First-principles data

According to HSE06@PBE, InAlSe$_{3}$ [C2/m] has a theoretical minimum direct band gap of 0.853 eV.
At the HSE06@PBE level, Pb$_{3}$S$_{2}$Se [I4/mmm] (+0.5% (001) biaxial strain) shows a theoretical minimum direct band gap of 0.571 eV.
At the DFT-HSE06 level, ordered BiScSe$_{1.5}$Te$_{1.5}$ [Cm] shows a theoretical minimum direct band gap of 0.871 eV.
At the HSE06@PBE level, MgCd$_{2}$Zn$_{3}$O$_{6}$ [P3m1] shows a theoretical minimum direct band gap of 1.443 eV.
At the HSE06@PBE level, Ga2SeS [P-6m2] shows a theoretical minimum direct band gap of 1.818 eV.
According to DFT-HSE06, zinc-blende BP has a theoretical minimum direct band gap of 4.346 eV. In the lab, BP (F-43m) shows a smallest direct gap of 4.25 eV (film, photo- and electroreflectance).
According to GW (G₀W₀@PBE), CsMgF$_{3}$ [Pm-3m] (uniaxial strain ε = +3% along [111]) has a theoretical minimum direct band gap of 10.34 eV.
According to HSE06@PBE, KLaSn$_{2}$O$_{6}$ [P4/mmm] (+2.4% (001) biaxial strain) has a theoretical minimum direct band gap of 3.341 eV.